Simulation summary

tetragonal Ti4IrCo intermetallic (P4/mmm)
functional: PBEsol+DMFT
largest persistent d-electron local moment in the paramagnet: 0.252 Bohr magnetons
largest instantaneous d-electron local moment: 1.648 Bohr magnetons
mass enhancement factor: 1.269

monoclinic Co7Ga3 intermetallic (C2/m)
functional: MACE-MPA-0 (machine-learned potential)
volume per atom: 11.7 Å³/atom

trigonal zirconium titanium selenide (ZrTi4Se10) (P-3m1), at 2 GPa
functional: GFN1-xTB (tight binding)
remark: doubtful: it relaxed to a cell whose proportions differ from the given one's by over 8%
DOS within ~0.4 eV of E_F: 1.720 states/eV per atom

tetragonal Fe5CoPd2Ni2 intermetallic (P4/mmm), -2% (001) biaxial strain
functional: PET-OMat-S (machine-learned potential)
volume per atom: 12.1 Å³/atom

tetragonal CoNi12Cu3 intermetallic (P4/mmm)
functional: PBEsol
single-crystal elastic constant C13: 181.1 GPa
single-crystal elastic constant C33: 291.7 GPa
single-crystal elastic constant C44: 139.1 GPa
maximum local spin moment: 1.759 Bohr magnetons
Poisson's ratio (Hill): 0.308
longitudinal sound speed in the polycrystalline material: 6.073 km s⁻¹

TiMnCo2 (P4/mmm)
functional: r2SCAN
remark: doubtful
magnetic moment per atom: 1.24 μB/atom

tetragonal molybdenum phosphide (Mo2P) (I4/mcm)
functional: SG4
DOS within ~0.2 eV of E_F: 0.737 states/eV per atom

tetragonal TaCu5Al4 intermetallic (P4/mmm)
functional: rSCAN
DOS within ~0.2 eV of E_F: 0.215 states/eV per atom

CdTaNi2 (P4/mmm)
functional: r2SCAN
B_0: 145 GPa

monoclinic lithium chromium bromide (Li2CrBr4) (C2/m), -0.8% (010) biaxial strain
functional: r2SCAN
magnetic moment per atom: 0.00 μB/atom

rhombohedral Pb5C2Ge3 (R3m)
functional: GAM
remark: doubtful: it includes the strain energy of another functional's geometry
ΔE_f: 1.05 eV atom⁻¹

monoclinic WIr3Co2 intermetallic (C2/m), -2.25% [001] uniaxial strain
functional: r2SCAN
DOS within ~0.2 eV of E_F: 0.903 states/eV per atom
spin polarization near the Fermi level: -35.53 %
maximum local spin moment: 1.707 Bohr magnetons

tetragonal MnPb2NSb (P4/mmm)
functional: vdW-DF-C09
remark: not the ground state
magnetic moment per atom: 0.79 μB/atom

tetragonal Ir2CuZn5 intermetallic (I4/mmm)
functional: PBEsol
lattice parameter a: 5.320 angstrom
lattice parameter c: 7.431 angstrom
density: 12.24 g/cm3
mean NN distance: 2.644 angstrom

tetragonal tantalum cobalt aluminum phosphide (Ta2Co2AlP) (I-42d)
functional: r2SCAN
volume per atom: 14.8 Å³/atom

orthorhombic tantalum antimonide (Ta5Sb) (Cmmm)
functional: PBEsol
calculated energy gap: 0.00 eV

tetragonal Ti4Mn3Fe intermetallic (I4/mmm), +0.8% [001] uniaxial strain
functional: SevenNet-0 (machine-learned potential)
volume per atom: 13.3 Å³/atom

sillimanite (Al2SiO5) (Pnma)
functional: MACE-MPA-0 (machine-learned potential)
volume per atom: 10.7 Å³/atom
lab value: volume = 10.37 Å³/atom (diffraction)

Sr2Hf2ZrO8 (C2/m)
functional: r2SCAN
average distance from the Sr site to its 6 nearest neighbors: 2.540 angstrom

orthorhombic PbSiC2 (Pmm2)
functional: r²SCAN+rVV10
longest Pb–X distance (X = first-shell neighbor): 2.671 angstrom

alpha2-AlTi3, +1% (11-20) biaxial strain
functional: N12
strain energy: 1.794 meV atom⁻¹
average in-plane normal stress (+ tensile, − compressive): 2.085 GPa

triclinic barium lanthanum ruthenium oxide (Ba2LaRuO6) (P-1)
functional: MACE-MPA-0+D3(BJ) (machine-learned potential)
ΔE_f: -2.60 eV atom⁻¹

rhombohedral barium tin iodide (Ba2SnI6) (R-3m), using the Sr2SnI6 cell parameters
functional: r2SCAN
remark: doubtful
hole eff. mass (directional harmonic avg.): 1.672 m0

Pb2Hg2S3Te (Amm2)
functional: SG4
hole eff. mass (directional harmonic avg.): 1.127 m0